C14 Laves phase TiFe2 (P63/mmc, No. 194) was studied in EAM (force field), where its volume equals 13.3 Å³ per atom. Experiment gives TiFe2 (P63/mmc) a volume of 13.00 Å³/atom (diffraction).
Within PBEsol, Co2NiFe (I4/mmm, No. 139) is found to have a density of states N(E) averaged over approximately E_F ± 0.2 eV of 0.978 states/eV per atom, an average electron speed at the Fermi level of 3.105 10⁵ m/s, a spin polarization ratio near the Fermi energy of -63.87 %, a maximum local spin moment of 2.507 Bohr magnetons, a directionally averaged bare plasma frequency of 6.277 eV and a basal-plane Drude plasma energy ħω_p of 6.161 eV.
LuSr2VO6 (P4/mmm, No. 123) was studied in PBE, where its ρ equals 6.086 g/cc, its avg. NN distance r_NN equals 2.138 Å, its a-axis lattice constant equals 4.123 Å, its lattice parameter c equals 7.980 Å and its mean distance between the lutetium site and the 6 closest atoms equals 2.111 Å.
Within PBE+U, Pr2MnGe2O8 (Imm2, No. 44) is found to have a ΔH_f of -2.83 eV/atom.
Within LDA, orthorhombic PtSi (Pnma, No. 62) (at 3 GPa) is found to have a volume of 14.5 Å³ per atom. Measurements on PtSi (Pnma) at ambient pressure find a volume of 14.79 Å³/atom (diffraction).
Ti4GeC3 (P-43m, No. 215) was studied in GFN1-xTB (tight binding), where its bulk modulus B_0 equals 107 GPa.
Within PBE, Ru3Ni3P4 (Pmm2, No. 25) (-1.6% uniaxial strain along [001]) is found to have an a-axis lattice constant of 3.346 Å, a cell parameter along the b axis of 6.631 Å, a lattice parameter c of 5.865 Å, a ρ of 7.697 g/cc, an avg. NN distance r_NN of 2.248 Å and a minimum first-shell distance around P of 2.189 Å.
Hg6Sb3As (R-3m, No. 166) was studied in SevenNet-l3i5 (machine-learned potential) (remark: without LO-TO splitting), where its highest optical phonon frequency at Γ equals 91 cm-1.
GeSi5N8 (Pm, No. 6) (+2% uniaxial strain along [010]) was studied in PET-OMAD-S (machine-learned potential), where its volume equals 10.9 Å³ per atom.
Within PET-OMAD-S (machine-learned potential), Ba3ZrTi2O9 (Pmm2, No. 25) is found to have a volume of 13.4 Å³ per atom.
SnSiO4 (F-43m, No. 216) (at 1 GPa) was studied in PBEsol, where its volume equals 22.3 Å³ per atom.
NaLiHg2Te2 (P-3m1) was studied in PET-OMat-S (machine-learned potential), where its ΔH_f equals -0.36 eV/atom.
NbVS4 (P-6m2, No. 187) was studied in LDA, where its volume equals 17.3 Å³ per atom.
Within PBEsol, TiMo (Cmme) is found to have a density of states N(E) averaged over approximately E_F ± 0.2 eV of 1.360 states/eV per atom.
In2AsSb (P-4m2, No. 115) (at 3 GPa) was studied in PBE, where its volume equals 31.0 Å³ per atom.
Within PBE, Sr3Hf2SnO9 (P4/mmm, No. 123) (at 2.5 GPa) is found to have an electron band mass of 0.42 m_e.
Mg3Zn5Te8 (Pm, No. 6) was studied in r2SCAN (remark: doubtful: it includes the strain energy of another functional's geometry), where its ΔH_f equals -0.68 eV/atom.
Within LDA, LaLuFe2O6 (R32, No. 155) is found to have a calculated band gap of 0.00 eV.
Within PBEsol, tetragonal BaO2 (+1.6% biaxial strain in the (100) plane) is found to have a minimum optical phonon frequency ω_min at the Γ point (imaginary modes negative) of 147.3 cm-1, a mean electronic dielectric constant ε_∞ of 3.633 and a static refractive index n(0) averaged over directions of 1.906. Measurements on unstrained BaO2 (I4/mmm) find a refractive index of 1.775 (at 589 nm, middle principal value).
Na6SbBi (P-6m2, No. 187) (+1% uniaxial strain along [1-100]) was studied in r2SCAN, where its E_strained − E_unstrained equals 0.350 meV per atom and its uniaxial tensile stress (negative in compression) equals 0.370 GPa.
Within LDA, hexagonal InGaO3 is found to have a volume of 11.4 Å³ per atom. In the lab, it shows a volume of 11.42 Å³/atom (diffraction).
D03 Fe3Al was studied in r2SCAN (remark: doubtful; without LO-TO splitting), where its highest optical phonon frequency at Γ equals 357 cm-1.
Within PBE+D3(BJ), WMo3S3Se5 (P3m1) (-3.6% biaxial strain in the (0001) plane) is found to have a direction-averaged hole mass m_h (harmonic mean) of 1.715 m_e, an E_strained − E_unstrained of 41.19 meV per atom and an average in-plane stress (tensile positive) of -10.18 GPa.
Within PBE, Zr5Al2C3 (R-3m, No. 166) (on the lattice of Ti5Al2C3) (remark: doubtful) is found to have a density of states N(E) averaged over approximately E_F ± 0.2 eV of 0.551 states/eV per atom.
Within rev-vdW-DF2, Ge2InSbTe5 (P-3m1, No. 164) (P-3m1 order with 0% unlike pairs) is found to have a density of states N(E) averaged over approximately E_F ± 0.4 eV of 0.232 states/eV per atom and a relative energy vs. P3m1 ordering of -9.756 meV per atom.
Within GFN1-xTB (tight binding), BN (P-6m2, No. 187) (remark: without LO-TO splitting) is found to have a highest optical phonon frequency at Γ of 1255 cm-1. In the lab, BN (hexagonal, AA' stacking, P63/mmc) shows a highest zone-centre phonon of 1366 cm⁻¹ (Raman spectroscopy).
Within LDA, MgGeCSe (R3m, No. 160) is found to have a ΔH_f of 0.37 eV/atom.
Within PBEsol, Rb2InCuCl6 (Fm-3m, No. 225) (-1.2% biaxial strain in the (001) plane) is found to have a volume of 24.9 Å³ per atom.
SrTl (Pm-3m, No. 221) (+2.4% biaxial strain in the (001) plane) was studied in PBE (remark: without LO-TO splitting), where its highest optical phonon frequency at Γ equals 83 cm-1.
Within vdW-DF-C09, TiReS3Te (P3m1, No. 156) (remark: doubtful: it includes the strain energy of another functional's geometry) is found to have a ΔH_f of -0.83 eV/atom.
AlN (Fm-3m, No. 225) (+1% biaxial strain in the (111) plane) was studied in r2SCAN, where its volume equals 8.4 Å³ per atom. Experimentally, unstrained AlN (P63mc) has a volume of 10.43 Å³/atom (diffraction).
Within r2SCAN, Ga2Al2BP5 (R3m, No. 160) (-4.5% uniaxial strain along [11-20]) is found to have a calculated minimum direct band gap of 0.764 eV.